Computed values

Crystal & Symmetry & System & Method & Remark & Formation energy [eV per atom] & experiment \\
\hline
Ag1 As1 Ca1 S4 & I-4 & ordered I-4 structure with 78% unlike-atom pairs & PET-MAD-S 1.6 (machine-learned potential) & - & -0.7 & - \\
Cu2 Ge1 Sn3 Te6 & C2/m & - & SOGGA & doubtful: it includes the strain energy of another functional's geometry & -0.1 & - \\
Fe3 Ir8 & C2/m & - & MACE-MPA-0 (machine-learned potential) & - & 0.0 & - \\
L10 FePt & - & - & PET-OMat-S (machine-learned potential) & - & -0.2 & formation enthalpy = -45.9 kJ/mol (give or take 0.02) \\
Ru12AlSi3 & P4/mmm & - & MACE-MPA-0 (machine-learned potential) & - & 0.0 & - \\
CoPtSe4 & P1 & - & HSE06 & doubtful: it includes the strain energy of another functional's geometry & -0.4 & - \\
HgHfN2 & P3m1 & - & LDA & - & -0.8 & - \\
Cd4 La3 Pd8 Y1 & R-3m & - & r²SCAN & - & -0.7 & - \\
Cs4TlBi3 & Pmm2 & - & r²SCAN & - & -0.5 & - \\
Ni6Pd2Sn3Sb & Pmm2 & - & r²SCAN & doubtful: it includes the strain energy of another functional's geometry & -0.1 & - \\
Ba1 Cd1 Ga2 Pt1 & I-4m2 & - & vdW-DF2 & doubtful: it relaxed to a cell whose proportions differ from the given one's by over 8% & -0.5 & - \\
Cl4 H2 Pb2 & P21/c & - & r²SCAN & doubtful: it includes the strain energy of another functional's geometry & -0.7 & - \\
Sr2VS4 & I4/mmm & - & PBEsol & - & -1.6 & - \\
Ca1 Cu2 O3 & Pmmn & - & r²SCAN & - & -1.6 & - \\
Hg1 Se1 Sn1 Te1 & Amm2 & - & SCAN & doubtful: it includes the strain energy of another functional's geometry & -0.1 & - \\
1T-VTe2 & P-3m1 & spins ferromagnetic & r2SCAN+D3(BJ) & - & -0.4 & - \\